Simulation summary

We ran DFT (LDA) on Al2SeS (No. 156) and found that its computed band gap E_g is 1.14 eV. We ran HSE06@PBE on Ga2AlSb3 (gallium aluminum antimonide) (No. 156) and found that its computed band gap E_g is 0.85 eV. We ran DFT (r2SCAN) on Sn3Si2Ge3 (No. 8) and found that its computed band gap E_g is 0.00 eV. We ran hybrid DFT (HSE06) on KNaTe (potassium sodium telluride) (No. 216) and found that its computed band gap E_g is 2.89 eV. When Ta3Mo2C5 (tantalum molybdenum carbide) (No. 71) is calculated with DFT (PBEsol), the computed band gap E_g is 0.00 eV. We ran HSEsol on a (11-20)-oriented surface of CdS (cadmium sulfide) (No. 194) (3.8-Å-thick slab) and found that its computed band gap E_g is 2.98 eV. Experimentally, bulk CdS (P63mc) has a band gap of 2.42 eV (bulk). We ran HSE06@PBE on a (010)-oriented surface of Ga4PAsSb2 (No. 8) (10.3-Å-thick slab) and found that its computed band gap E_g is 1.19 eV. We ran HSE06@PBE on a 2D slab of orthorhombic GeS (No. 62) (3 monolayers) and found that its computed band gap E_g is 2.00 eV. Experimentally, GeS (Pnma) has a band gap of 1.6 eV (nanostructure, 60 layers, absorption edge). We ran HSEsol on the (010) surface of ZrTiO4 (P21/m) (5.8 Å film) and found that its computed band gap E_g is 5.67 eV. In experiments on bulk ZrTiO4 (alloy, Pbcn), the band gap is 3.65 eV (diffuse reflectance at room temperature). When BeCd2ZnSe4 (Pm) is calculated with PW91, the computed band gap E_g is 0.89 eV. We ran DFT (LDA) on a (010)-oriented surface of MgCdZn2O4 (magnesium cadmium zinc oxide) (No. 38) (8.0-Å-thick slab) and found that its computed band gap E_g is 0.00 eV. We ran HSE06@PBE on a (110)-oriented surface of Si3C2Ge (No. 20) (13.7-Å-thick slab) and found that its computed band gap E_g is 1.17 eV.